| Crystal | Symmetry | Theory | Remark | ΔH_f [eV/atom] | lab value |
|---|---|---|---|---|---|
| S1 Se1 Te2 Zn4 | P-42m | PET-OMat-S+D3(BJ) (machine-learned potential) | - | -0.54 | - |
| Ti4WC5 | R-3m | MACE-MPA-0 (machine-learned potential) | - | -0.72 | - |
| YSi2TaO8 | I-4m2 | GGA-PBE | doubtful: it includes the strain energy of another functional's geometry | -2.88 | - |
| NiAs-type CrSb | P63/mmc | LDA | doubtful: it includes the strain energy of another functional's geometry | 0.25 | formation enthalpy -6 kJ/mol (give or take 0.028, at 298 K, by direct synthesis calorimetry) |